- monoclinic Cd3Be2SeS4 in Cm: GGA-PBEsol lowest optical phonon frequency at Γ (imaginary shown as negative) 41.81 cm-1, direction-averaged optical dielectric constant 6.247, zero-frequency electronic refractive index (directional average) 2.499
- L12 Pt3In in Pm-3m, +2.4% uniaxial strain along [001]: LDA mean atomic volume 15.6 Å3/atom; vs measured: unstrained Pt3In (Pm-3m): volume 15.86 Å³/atom (diffraction)
- orthorhombic CBrN in Pmmn: HSE06+D3 calculated minimum direct band gap 6.519 eV
- orthorhombic NiSbO2 in C222_1, +1% uniaxial strain along [100]: r²SCAN unit cell dimension a 5.223 Å, lattice constant b 8.553 Å, lattice parameter c 4.896 Å, density ρ 6.451 g/cm3, ⟨d_NN⟩ 2.019 Å, smallest first-neighbour distance of oxygen 2.018 Å